First-principles data

Y₄Se₃ [R3̄m] by GGA-PBE → calculated band-gap energy 0.0 eV
MgZnSe₂ [P3m1], biaxially strained by +1.6% in the (0001) plane by GGA-PBEsol → strain energy 3.478 meV atom⁻¹, mean in-plane stress (negative in compression) 1.484 GPa
CrFeCl₄ [Cm] by GGA-PBE → density of states within about 0.2 eV of the Fermi energy 0.521 states/eV per atom, spin polarisation in the vicinity of the Fermi level -60.69 %, largest local spin magnetic moment μ_spin 3.520 μ_B
GaGe [P6₃/mmc] by GGA-PBE → density of states within about 0.2 eV of the Fermi energy 0.456 states/eV per atom, average vF 11.13 10⁵ m/s
rock-salt hafnium carbide [Fm3̄m] by rev-vdW-DF2 (remark: without LO-TO splitting) → maximum zone-center phonon frequency (no LO-TO splitting) 429 1/cm
VReS₄, free-standing 2D crystal, isotropic in-plane strain of -2% by LDA (VWN) (remark: doubtful) → hole effective mass (harmonic mean over directions) 1.573 m_e
GaInO₃ [Cm] by GW (G0W0@PBE) → calculated band-gap energy 2.8 eV; vs measured: GaInO3 (β-Ga2O3 type, C2/m): band gap = 3.3 eV (approximate)
MgHgSeTe [R3m] by r²SCAN → average volume per atom 31 Å³/atom
Zn₂SSe [R3m] by GGA-PBEsol → formation energy per atom -0.7 eV atom⁻¹
B2 thorium monophosphide by GGA-PBEsol → average volume per atom 22 Å³/atom; vs measured: ThP (Fm-3m): volume = 24.62 Å³/atom (diffraction)
Sr₂CrAs₂O₉ [P2₁/m] by PBE+U → a-axis lattice constant 8.372 Å, b lattice parameter 5.848 Å, c lattice constant 9.055 Å, β angle of the conventional unit cell 114.6 °
Nb₄AsP₃ [P1] by GGA-PBE → relative energy E_rel (reference: C2 ordering) -3.371 meV atom⁻¹